DFT results

With r2SCAN meta-GGA, we obtain for Tl3TeO3F3 (R3) a lattice constant a of 6.145 Å and a lattice constant c of 17.55 Å.

Calculations on a Ga-on-Pt substitution (Ga_Pt) (site 2 of 3) in Sr2Pt4NiGe3 (P-4m2) (12.5% Ga) with r2SCAN meta-GGA yield a lattice constant a of 4.303 Å, a lattice constant c of 10.37 Å, a mean distance from the doped site to its 4 nearest neighbours of 2.603 Å and a change in volume per atom of 0.345 %.

With GGA-PBEsol, we obtain for VRuMo2O10 (P4) a lattice constant a of 6.798 Å and a lattice constant c of 3.792 Å.

Calculations on an Y-on-Sr substitution (Y_Sr) (next to 6 P and 8 Pd) in Sr2Pd3P3 (Immm) (1 in 8) with r2SCAN meta-GGA yield a lattice constant a of 4.188 Å, a lattice constant b of 4.206 Å, a lattice constant c of 34.33 Å, a mean distance from the doped site to its 14 nearest neighbours of 3.188 Å and a change in volume per atom of -1.230 %.

With HSE06 hybrid DFT, we obtain for CaAg2Se2 (P-3m1) a lattice constant a of 4.362 Å, a lattice constant c of 7.087 Å, a density of 5.883 g/cm³, a mean distance to the nearest neighbour of 2.795 Å and a shortest distance between two atoms of 2.747 Å.

Calculations on ZrP2S6 (P42/m) with r2SCAN meta-GGA yield a lattice constant a of 6.801 Å and a lattice constant c of 9.548 Å. Measurements on it find a = 6.682, c = 9.489 Å (single crystal).

Calculations on a N-on-O substitution (N_O) (next to 3 Li and 3 Nb) in Li3NbO4 (I-43m) (1 in 16) with HSE06 hybrid DFT yield a lattice constant a of 8.410 Å, a mean distance from the doped site to its 6 nearest neighbours of 2.294 Å and a change in volume per atom of 0.902 %.

With r2SCAN meta-GGA, we obtain for a Cl-on-O substitution (Cl_O) (next to 1 Ni) in NiBi2O6 (P42/mnm) (1 in 24) a lattice constant a of 4.872 Å, a lattice constant c of 9.848 Å, a mean distance from the doped site to its nearest neighbour of 2.195 Å and a change in volume per atom of 3.496 %.

With r2SCAN meta-GGA, we obtain for a Pb-on-In substitution (Pb_In) (10-fold site) in Au6AgIn2Sb (Cm) (1 in 6) a lattice constant a of 14.09 Å, a lattice constant b of 4.618 Å, a lattice constant c of 7.925 Å, a mean distance from the doped site to its 10 nearest neighbours of 3.124 Å and a change in volume per atom of 1.027 %.

With r2SCAN meta-GGA, we obtain for a P-on-Sb substitution (P_Sb) (site 4 of 4) in In5GaAs2Sb4 (Pm) (1 in 8) a lattice constant a of 7.105 Å, a lattice constant b of 4.072 Å, a lattice constant c of 10.43 Å, a mean distance from the doped site to its 6 nearest neighbours of 2.784 Å and a change in volume per atom of -2.248 %.

Calculations on CuIn4AlSe8 (P-42m) with HSE06 hybrid DFT yield a lattice constant a of 5.840 Å and a lattice constant c of 11.38 Å.

With r²SCAN+D3(BJ), we obtain for a Ga-on-Sn substitution (Ga_Sn) in ZrSnS3Se (Pmn21) (1 in 4) a lattice constant a of 3.642 Å, a lattice constant b of 6.548 Å, a lattice constant c of 11.88 Å, a mean distance from the doped site to its 6 nearest neighbours of 2.604 Å and a change in volume per atom of -1.921 %.

Calculations on TaRu3Ni3Al5 (P4mm) with GGA-PBEsol yield a lattice constant a of 3.003 Å and a lattice constant c of 17.25 Å.

Calculations on a Mn-on-Ni substitution (Mn_Ni) (6-fold site) in ScNi5 (P6/mmm) (10% Mn) with GGA-PBEsol yield a lattice constant a of 4.717 Å, a lattice constant c of 3.905 Å, a mean distance from the doped site to its 6 nearest neighbours of 2.382 Å and a change in volume per atom of 1.690 %.

With r2SCAN meta-GGA, we obtain for a Nb-on-Zr substitution (Nb_Zr) in Mg2ZrTiN4 (P2/m) (1 in 4) a lattice constant a of 5.362 Å, a lattice constant b of 3.101 Å, a lattice constant c of 5.357 Å, a mean distance from the doped site to its 6 nearest neighbours of 2.122 Å and a change in volume per atom of -1.290 %.

With r2SCAN meta-GGA, we obtain for Au substituting for Pd in LaPdGa2Al4 (P4/mmm) (1 in 4) a lattice constant a of 4.306 Å, a lattice constant c of 8.179 Å, a mean distance from the doped site to its 8 nearest neighbours of 2.608 Å and a change in volume per atom of 0.651 %.

With r2SCAN meta-GGA, we obtain for a W-on-Al substitution (W_Al) in CuAl2O4 spinel (1 in 16) a lattice constant a of 8.139 Å, a mean distance from the doped site to its 6 nearest neighbours of 1.933 Å and a change in volume per atom of 2.474 %.

With GGA-PBEsol, we obtain for a (001)-oriented film of HfTaSi (about 7 Å thick (on the ordered crystal's own axes)) a lattice constant a of 3.799 Å, a mean distance to the nearest neighbour of 2.704 Å and a height between the outermost atoms of 4.700 Å.

Calculations on a Se-on-As substitution (Se_As) in Sr3As2 (C2/m) (1 in 14) with r2SCAN meta-GGA yield a lattice constant a of 7.586 Å, a lattice constant b of 14.47 Å, a lattice constant c of 4.597 Å, a mean distance from the doped site to its 6 nearest neighbours of 3.186 Å and a change in volume per atom of -0.465 %.

With r2SCAN meta-GGA, we obtain for W4Mo3C7 (P-6m2) a lattice constant a of 2.912 Å and a lattice constant c of 19.80 Å.

Calculations on a Ta-on-Sr substitution (Ta_Sr) in Sr2MnCu3Ge4 (C222) (1 in 6) with r2SCAN meta-GGA yield a lattice constant a of 5.842 Å, a lattice constant b of 5.867 Å, a lattice constant c of 10.61 Å and a change in volume per atom of -3.486 %.

Calculations on a Sb-on-Sc substitution (Sb_Sc) in Sc4C3 (I-43d) (1 in 16) with r2SCAN meta-GGA yield a lattice constant a of 7.246 Å, a mean distance from the doped site to its 3 nearest neighbours of 2.194 Å and a change in volume per atom of 1.727 %.

Calculations on an Ag-on-Cu substitution (Ag_Cu) in La3CuGeS7 (P63) (1 in 4) with r2SCAN meta-GGA yield a lattice constant a of 10.40 Å, a lattice constant c of 5.903 Å, a mean distance from the doped site to its 3 nearest neighbours of 2.445 Å and a change in volume per atom of 0.462 %.

With r2SCAN meta-GGA, we obtain for W3Rh5 (Amm2) a lattice constant a of 4.389 Å, a lattice constant b of 5.468 Å and a lattice constant c of 9.565 Å.

Calculations on a Ru-on-Al substitution (Ru_Al) in wurtzite AlN (1 in 36) with r2SCAN meta-GGA yield a lattice constant a of 3.119 Å, a lattice constant c of 4.972 Å, a mean distance from the doped site to its 4 nearest neighbours of 2.043 Å and a change in volume per atom of 0.631 %.

With r2SCAN meta-GGA, we obtain for K substituting for Sc in AlB2-type ScB2 (P6/mmm) (1 in 8) a lattice constant a of 3.160 Å, a lattice constant c of 3.640 Å, a mean distance from the doped site to its 12 nearest neighbours of 2.671 Å and a change in volume per atom of 4.421 %.

With r2SCAN meta-GGA, we obtain for Zn substituting for As in La2Pt3As (Fmmm) (1 in 6) a lattice constant a of 8.014 Å, a lattice constant b of 8.863 Å, a lattice constant c of 15.37 Å, a mean distance from the doped site to its 3 nearest neighbours of 2.484 Å and a change in volume per atom of -0.167 %.

Calculations on Rh2NiZn3 (P-3m1) with r2SCAN meta-GGA yield a lattice constant a of 4.165 Å and a lattice constant c of 10.20 Å.

With r2SCAN meta-GGA, we obtain for CaFe3O5 (Cmcm) a lattice constant a of 3.035 Å, a lattice constant b of 9.933 Å, a lattice constant c of 12.69 Å, a density of 4.995 g/cm³, a mean distance to the nearest neighbour of 2.018 Å and a mean distance from Ca to its 6 nearest neighbours of 2.357 Å. As measured, it has a = 3.021, b = 10.009, c = 12.643 Å (diffraction, on the paper's own axes).

Calculations on a Zr-on-vanadium substitution (Zr_V) in V2Ru3 (I4/mmm) (1 in 10) with r2SCAN meta-GGA yield a lattice constant a of 3.016 Å, a lattice constant c of 15.28 Å, a mean distance from the doped site to its 8 nearest neighbours of 2.675 Å and a change in volume per atom of 2.333 %.

Calculations on an As-on-N substitution (As_N) in ZnGaNO (Pca21) (1 in 8) with r2SCAN meta-GGA yield a lattice constant a of 5.643 Å, a lattice constant b of 6.479 Å, a lattice constant c of 5.311 Å, a mean distance from the doped site to its 4 nearest neighbours of 2.295 Å and a change in volume per atom of 4.652 %.

With r2SCAN meta-GGA, we obtain for Ga substituting for Zn in LaAuZnAs2 (P3m1) (1 in 9) a lattice constant a of 4.360 Å, a lattice constant c of 6.955 Å, a mean distance from the doped site to its 4 nearest neighbours of 2.617 Å and a change in volume per atom of 0.381 %.